MnZn₃ (Pm-3m)
functional: DFT-PBEsol
remark: not the ground state
DOS near EF (about ±0.2 eV): 0.554 states/eV per atom
mean Fermi velocity ⟨vF⟩: 4.770 10⁵ m/s
spin polarization near the Fermi level: -15.94 %
largest atomic spin magnetic moment: 2.630 μB
expt.: MnZn3 (α): ordered moment 2.5 μB (for Mn, neutron diffraction)

NbW₂Mo₃ (Cmm2), (010) in-plane biaxial strain of +1.5%
functional: PET-MAD-S 1.6 (machine-learned potential)
energy relative to the unstrained structure: 7.690 meV per atom
average in-plane stress (σxx + σyy)/2 (tensile > 0): 4.956 GPa

ReSTe (P-6m2)
functional: PBE+D3(BJ)
formation energy from the elements: -0.06 eV atom⁻¹

WTi₂VO₈ (Pm)
functional: PET-OMat-S (machine-learned potential)
volume per atom: 11.2 Å3/atom

In2Ga2AlP5 (F222)
functional: DFT-PBEsol
remark: doubtful: it relaxed to a cell whose proportions differ from the given one's by over 8%
total energy with respect to the Imm2-ordered phase: -2.520 meV per atom

TiSnTe (P3m1)
functional: WC
remark: doubtful: it includes the strain energy of another functional's geometry
formation energy from the elements: -0.34 eV atom⁻¹

ordered SnSe₀.₅Te₀.₅ (P4/mmm), (100) in-plane biaxial strain of +0.75%
functional: r2SCAN+rVV10
energy relative to the unstrained structure: 0.973 meV per atom
average in-plane stress (σxx + σyy)/2 (tensile > 0): 0.735 GPa

Li₂SrSnS₄ (I-42m), +2.4% strain along [100], no Poisson relaxation
functional: DFT-PBE
electron effective mass m*: 0.46 m_e

RuO₂ (ruthenium(IV) oxide) (P4₂/mnm), uniaxially strained by -0.5% along [001]
functional: GFN1-xTB (tight binding)
volume per atom: 10.5 Å3/atom
expt.: unstrained RuO2 (P42/mnm): volume 10.46 Å³/atom (diffraction)

CeOTe (F-43m)
functional: DFT-PBE
hole conductivity effective mass (directional harmonic mean): 1.214 m_e

VNbS₄ (P-6m2)
functional: PBE+D3(BJ)
lattice parameter along the a axis: 3.229 angstrom
unit cell dimension c: 11.71 angstrom
crystallographic density Dx: 4.276 g/cm^3
mean nearest-neighbour distance: 2.408 angstrom

Sr3HfTi2O9 (P4/mmm), +2% biaxial strain in the (001) plane
functional: rVV10
calculated direct band gap: 2.061 eV